## cubic AlNiCo₂ (space group Fm3̄m)
DFT (PBEsol) results
a: 5.584 Å
crystallographic density D_x: 7.765 g/cm^3
mean nearest-neighbour distance: 2.418 Å
distance from cobalt to the closest atom in its first coordination shell: 2.418 Å
maximum first-shell bond length around cobalt: 2.418 Å

## tetragonal Zn₂SiO₄ (space group I4̄2d), uniaxial strain ε = -1% along [001]
DFT (PBEsol) results
a: 7.062 Å
lattice constant c: 6.373 Å
crystallographic density D_x: 4.657 g/cm^3
mean nearest-neighbour distance: 1.736 Å
distance from zinc to the closest atom in its first coordination shell: 1.959 Å
maximum first-shell bond length around zinc: 1.963 Å
experimental value: unstrained Zn2SiO4 (I-42d): a = 7.007, c = 6.464 Å (diffraction structure refinement); unstrained Zn2SiO4 (willemite, R-3): density = 4 g/cm³ (specific gravity of mineral)

## AgC2N3 (space group Pnma)
r2SCAN meta-GGA results
a: 16.07 Å
b: 3.504 Å
lattice constant c: 6.198 Å
crystallographic density D_x: 3.309 g/cm^3
mean nearest-neighbour distance: 1.339 Å
distance from nitrogen to the closest atom in its first coordination shell: 1.171 Å
experimental value: a = 16.133, b = 3.612, c = 5.983 Å (diffraction, on the paper's own axes)

## triclinic AuK₄I₂Cl (space group P1̄)
HSE06 hybrid DFT results
a: 9.737 Å
b: 9.757 Å
lattice constant c: 9.773 Å
crystallographic density D_x: 3.249 g/cm^3
mean nearest-neighbour distance: 3.383 Å

## monoclinic C₆Cl₄O₂ (space group P2₁/c), -1.5% isotropic strain within the (001) plane
HSE06+D3 results
a: 8.566 Å
b: 5.751 Å
lattice constant c: 8.829 Å
crystallographic density D_x: 1.946 g/cm^3
mean nearest-neighbour distance: 1.413 Å
distance from oxygen to the closest atom in its first coordination shell: 1.212 Å
experimental value: C6Cl4O2 (P21/c): a = 8.575, b = 5.69, c = 8.7 Å (single crystal, 100 K, single-crystal X-ray diffraction, on the paper's own axes)

## cubic SnRu₈Ti₄Ge₃ (space group Pm3̄m)
r2SCAN meta-GGA results
a: 6.102 Å
crystallographic density D_x: 9.770 g/cm^3
mean nearest-neighbour distance: 2.622 Å

## monoclinic RhVTi (space group P2/c), -1.5% isotropic strain within the (001) plane
r2SCAN meta-GGA results
a: 5.961 Å
b: 6.105 Å
lattice constant c: 9.808 Å
crystallographic density D_x: 7.883 g/cm^3
mean nearest-neighbour distance: 2.531 Å
distance from vanadium to the closest atom in its first coordination shell: 2.491 Å

## cubic Hf₄B₃C (space group Pm3̄m)
r2SCAN meta-GGA results
a: 4.771 Å
crystallographic density D_x: 11.59 g/cm^3
mean nearest-neighbour distance: 2.386 Å

## tetragonal HfTe (space group P4/nmm)
r²SCAN+D3(BJ) results
a: 3.703 Å
lattice constant c: 7.170 Å
crystallographic density D_x: 10.34 g/cm^3
mean nearest-neighbour distance: 2.926 Å
distance from hafnium to the closest atom in its first coordination shell: 2.926 Å
maximum first-shell bond length around hafnium: 3.135 Å

## monoclinic InPt₂Ca₂ (space group C2/c), +1% isotropic strain within the (100) plane
r2SCAN meta-GGA results
a: 10.02 Å
b: 5.742 Å
lattice constant c: 8.227 Å
crystallographic density D_x: 8.500 g/cm^3
mean nearest-neighbour distance: 2.815 Å
distance from calcium to the closest atom in its first coordination shell: 3.051 Å
experimental value: InPt2Ca2 (C2/c): a = 10.043, b = 5.689, c = 8.131 Å (X-ray powder and single-crystal diffraction, on the paper's own axes)

## monoclinic NiCo₂Ti₃Si₃ (space group Cm)
r2SCAN meta-GGA results
a: 13.15 Å
b: 3.811 Å
lattice constant c: 5.698 Å
crystallographic density D_x: 5.198 g/cm^3
mean nearest-neighbour distance: 2.360 Å
angle between the a and c axes of the conventional cell: 115.2 degrees

## BaMg4GeSi2 (space group P4/mmm)
DFT (PBEsol) results
a: 4.590 Å
lattice constant c: 8.553 Å
crystallographic density D_x: 3.348 g/cm^3
mean nearest-neighbour distance: 2.754 Å

## monoclinic OsKOBr₄ (space group C2/m), uniaxial strain ε = -1.6% along [001]
r²SCAN+D3(BJ) results
a: 13.07 Å
b: 3.707 Å
lattice constant c: 7.568 Å
crystallographic density D_x: 5.364 g/cm^3
mean nearest-neighbour distance: 2.428 Å
distance from bromine to the closest atom in its first coordination shell: 2.497 Å

## tetragonal In₂MgSe₄ (space group I4̄)
HSE06 hybrid DFT results
a: 5.894 Å
lattice constant c: 11.67 Å
crystallographic density D_x: 4.667 g/cm^3
mean nearest-neighbour distance: 2.591 Å

## rhombohedral Zn₄NaAs₃ (space group R3̄m)
DFT (PBEsol) results
a: 4.120 Å
lattice constant c: 32.54 Å
crystallographic density D_x: 5.303 g/cm^3
mean nearest-neighbour distance: 2.539 Å
experimental value: a = 4.169, c = 32.86 Å (200 K, diffraction)

## tetragonal PtIrCo₄Ti₂ (space group P4/mmm)
r2SCAN meta-GGA results
a: 3.683 Å
lattice constant c: 7.300 Å
crystallographic density D_x: 12.06 g/cm^3
mean nearest-neighbour distance: 2.591 Å